Compound, Symmetry, Theory, Remark, Result, experimental value
Ag₂GeO₃, Cmc2₁, HSE06 hybrid DFT, -, optical permittivity ε_opt 4.27; refraction index 2.07; double refraction 0.059; below-bandgap Fresnel reflectance 0.121; electronic polarisability 10.7 Å³ per formula unit, -
Ba3Al4O9, P-1, r2SCAN meta-GGA, -, optical permittivity ε_opt 2.96; phonon contribution to the static permittivity 6.24; refraction index 1.72; double refraction 0.018; below-bandgap Fresnel reflectance 0.070; electronic polarisability 24.0 Å³ per formula unit, -
3R-Se₂W, R3m, r²SCAN and r²SCAN+rVV10, -, optical permittivity ε_opt 11.7; phonon contribution to the static permittivity 0.12; refraction index 3.42; double refraction 1.280; below-bandgap Fresnel reflectance 0.300; electronic polarisability 11.6 Å³ per formula unit, "Se2W (P63/mmc): refractive index = 4.5 (at 589 nm, only one index listed); Se2W (layered, uniaxial, P63/mmc): size of the birefringence = 1.34 (at 1550 nm, optically negative, spectroscopic ellipsometry)"
SbB2O4F, P32, r2SCAN meta-GGA, -, optical permittivity ε_opt 3.49; phonon contribution to the static permittivity 11.4; refraction index 1.87; double refraction 0.059; below-bandgap Fresnel reflectance 0.092; electronic polarisability 9.15 Å³ per formula unit, -
Ca₃Mn(SO₄)₂(OH)₆·3H₂O, P6₃/mmc, r²SCAN+U and HSE06, -, optical permittivity ε_opt 2.63; phonon contribution to the static permittivity 3.59; refraction index 1.62; double refraction 0.025; below-bandgap Fresnel reflectance 0.056; electronic polarisability 28.3 Å³ per formula unit, "Ca3Mn(OH)6(SO4)2(H2O)3 (P-62c): refractive index = 1.656 (at 589 nm, middle principal value)"
O₄SiZn₂-III, Pnma, HSE06 hybrid DFT, -, optical permittivity ε_opt 2.86; refraction index 1.69; double refraction 0.014; below-bandgap Fresnel reflectance 0.066; electronic polarisability 7.91 Å³ per formula unit, "O4SiZn2 (phase not stated): size of the birefringence = 0.009 (at 589 nm, biaxial form); O4SiZn2 (willemite): refractive index = 1.691 (natural mineral)"
AgBaScSeTe₂, Cmcm, HSE06 hybrid DFT, -, optical permittivity ε_opt 8.11; refraction index 2.85; double refraction 0.179; below-bandgap Fresnel reflectance 0.231; electronic polarisability 28.6 Å³ per formula unit, -
HORb, Cmc2₁, HSE06 hybrid DFT, -, optical permittivity ε_opt 2.41; refraction index 1.55; double refraction 0.006; below-bandgap Fresnel reflectance 0.047; electronic polarisability 3.59 Å³ per formula unit, -
AlNi₂O₇Sr₂Y, Ima2, HSE06 hybrid DFT, -, optical permittivity ε_opt 3.73; refraction index 1.93; double refraction 0.090; below-bandgap Fresnel reflectance 0.101; electronic polarisability 19.0 Å³ per formula unit, -
AgF₆Sn, P1̄, HSE06 hybrid DFT, -, optical permittivity ε_opt 2.44; refraction index 1.56; double refraction 0.150; below-bandgap Fresnel reflectance 0.048; electronic polarisability 9.02 Å³ per formula unit, -
SeTeW, P6̄m2, HSE06 hybrid DFT, -, optical permittivity ε_opt 12.9; refraction index 3.59; double refraction 1.340; below-bandgap Fresnel reflectance 0.319; electronic polarisability 13.2 Å³ per formula unit, -
B₃F₁₂La, P6₃/m, r2SCAN meta-GGA, -, optical permittivity ε_opt 1.92; phonon contribution to the static permittivity 2.85; refraction index 1.39; double refraction 0.022; below-bandgap Fresnel reflectance 0.026; electronic polarisability 11.9 Å³ per formula unit, -
Fe₃O₄, Cmcm, r²SCAN+U and HSE06, -, optical permittivity ε_opt 7.10; phonon contribution to the static permittivity 36.3; refraction index 2.66; double refraction 0.379; below-bandgap Fresnel reflectance 0.206; electronic polarisability 11.1 Å³ per formula unit, "Fe3O4 (inverse spinel, Fd-3m): refractive index = 2.42"
AlCaGaSe₄, P4/nbm, HSE06 hybrid DFT, -, optical permittivity ε_opt 5.72; refraction index 2.39; double refraction 0.207; below-bandgap Fresnel reflectance 0.168; electronic polarisability 25.3 Å³ per formula unit, -
double perovskite EuO₆SbSr₂, -, r²SCAN and HSE06, -, optical permittivity ε_opt 3.66; phonon contribution to the static permittivity 13.0; refraction index 1.91; double refraction 0.010; below-bandgap Fresnel reflectance 0.098; electronic polarisability 16.2 Å³ per formula unit, -
CsCuF₄, I4/mcm, r2SCAN meta-GGA, has imaginary modes, optical permittivity ε_opt 2.31; refraction index 1.52; double refraction 0.101; below-bandgap Fresnel reflectance 0.043; electronic polarisability 8.58 Å³ per formula unit; highest polar longitudinal optical phonon frequency 711 cm^-1, -